{"compound": "Ni11Mg", "space_group": "C2/m", "method": "r2SCAN", "largest local moment [Bohr magnetons]": 0.86, "saturation magnetic polarisation J_s [T]": 0.65, "abs(P(E_F)) [%]": 71, "FM stabilisation energy against the most favourable competing order [meV per magnetic atom]": 8.1}
{"compound": "titanium dioxide-II", "space_group": "Pbcn", "method": "HSE06", "atomic volume [Å^3/atom]": 10.1, "measured": "TiO2 (P42/mnm): volume 10.40 Å³/atom (diffraction)"}
{"compound": "RhPtTe2I2", "space_group": "C2/m", "method": "r2SCAN+rVV10", "E_f [eV/atom]": -0.35}
{"compound": "InSbSi2Se6", "space_group": "R3", "method": "rev-vdW-DF2", "calculated energy gap [eV]": 0.97}
{"compound": "KRhO3", "space_group": "Pm-3m", "system": "j: 0.2, double counting: following, kelvin: 600", "method": "PBEsol+DMFT at 600 K with J = 0.2 eV, paramagnetic", "charge gap of the paramagnetic DMFT solution [eV]": 0.0, "m*/m_DFT from DMFT": 1.2, "DMFT electronic specific heat coefficient per formula unit [mJ/(mol K²)]": 25.6, "largest long-lived local moment along one axis in paramagnetic DMFT [Bohr magnetons]": 0.4, "highest DMFT-calculated instantaneous local moment along the quantization axis [Bohr magnetons]": 1.43}
{"compound": "Na2HgSe2", "space_group": "Ibam", "method": "r2SCAN+rVV10", "bulk modulus B [GPa]": 26}
{"compound": "SnAu5K4", "space_group": "Cm", "method": "r2SCAN", "E_f [eV/atom]": -0.35}
{"compound": "Zn3SiAs2Te2", "space_group": "P-4m2", "method": "HSE06", "calculated smallest direct band-gap energy E_g,dir [eV]": 0.92}
{"compound": "hexagonal GOS", "space_group": "P-3m1", "method": "r2SCAN+rVV10", "largest local moment [Bohr magnetons]": 6.86, "saturation magnetic polarisation J_s [T]": 0.00, "FM stabilisation energy against the most favourable competing order [meV per magnetic atom]": -6, "measured": "ordered moment 6.78 μB (powder, for Gd, 1.8 K, magnetisation plateau above 12 T)"}
{"compound": "NaLiAuBi", "space_group": "Amm2", "method": "PBE", "magnetization M [μ_B/atom]": 0.00}
{"compound": "NaKSeF6", "space_group": "P312", "method": "HSE06", "calculated energy gap [eV]": 5.81}
{"compound": "MoMnN2", "space_group": "Pbcm", "method": "r2SCAN", "stabilization energy of the lowest collinear or noncollinear state relative to the ferromagnet [meV per magnetic atom]": 307}
{"compound": "ZnIr2CeSi", "space_group": "P4/nmm", "method": "PBE", "mass density [g/cm^3]": 11.57, "cohesive energy of the solid [eV/atom]": 5.79, "electronic DOS g(E_F) [per eV per atom]": 1.14}
{"compound": "TaPaN3", "space_group": "R3c", "method": "r2SCAN", "atomic volume [Å^3/atom]": 12.9}
{"compound": "manganese(II) oxide (MnO)", "space_group": "P321", "method": "r2SCAN+U", "magnetization M [μ_B/atom]": 0.00}
{"compound": "SnLa3S3", "space_group": "C2", "method": "r2SCAN+rVV10", "bulk modulus B [GPa]": 67, "G-modulus [GPa]": 32, "Young's modulus [GPa]": 83}